DFT results

According to TPSS, MgBaNa$_{2}$P$_{2}$O$_{8}$ (P$\bar{3}$m1, trigonal) (remark: doubtful: it includes the strain energy of another functional's geometry) has an E$_{f}$ of -2.61 eV per atom.

At the EAM (force field) level, AlCuTi$_{2}$ (Cmmm, orthorhombic) (+1.2% uniaxial strain along [100]) shows an E(ε) − E(0) of 0.607 meV atom⁻¹ and a σ (uniaxial, tension positive) of 0.931 GPa.

According to PET-OMAD-S (machine-learned potential), GaAl2SbAs2 (P3m1) has an E$_{f}$ of -0.26 eV per atom.

At the PBE+D3(BJ) level, BiSbS$_{3}$ (Cm, monoclinic) shows a theoretical density of 5.764 g cm⁻³, an avg. NN distance r$_{NN}$ of 2.700 Å, an a of 6.850 Å, a lattice parameter b of 11.86 Å, a unit-cell edge length c of 9.368 Å and a ∠(a, c) of the conventional cell of 104.1 deg.

According to PBEsol, Li2VSe2 (Fmm2) (+1% biaxial strain in the (001) plane) has an a of 8.228 Å, a lattice parameter b of 8.506 Å, a unit-cell edge length c of 11.67 Å, a theoretical density of 3.624 g cm⁻³, an avg. NN distance r$_{NN}$ of 2.517 Å and a minimum first-shell coordination distance d$_{min}$ of V of 2.486 Å.

At the r2SCAN level, CuAl3 (Pm-3m) shows a polycrystalline longitudinal sound velocity of 6.369 km/s, a transverse sound velocity v$_{t}$ of the polycrystalline aggregate of 3.316 km/s and an elastic-constant Debye temperature T$_{D}$ of 451.2 K.

According to PBEsol, SnRuSr$_{2}$O$_{6}$ (C2/m, monoclinic) (+0.5% uniaxial strain along [100]) has a net spin moment of 0.20 μB per atom.

According to SevenNet-l3i5 (machine-learned potential), InBTeF$_{4}$ (F$\bar{4}$3m, cubic) (remark: without LO-TO splitting) has a highest-frequency Γ mode without LO–TO splitting of 989 1/cm.

At the HSE06 level, zinc-blende CdTe (F-43m) shows a theoretical min. direct gap of 1.455 eV. As measured, it has a band gap of 1.5 eV (zinc blende).

At the PBE level, ordered Zn$_{0.5}$Cd$_{0.5}$Se (P3m1, trigonal) shows a mean atomic volume of 26.5 Å³ per atom.

At the r2SCAN+D3(BJ) level, β-gallium selenide (P6$_{3}$/mmc, hexagonal) (+1.6% biaxial strain in the (0001) plane) shows a mean atomic volume of 25.1 Å³ per atom. When unstrained GaSe (P63/mmc) is measured, the volume is 24.24 Å³/atom (diffraction).

At the PBE0 level, InGa2P3 (P3m1) shows a theoretical VBM–CBM gap of 2.35 eV.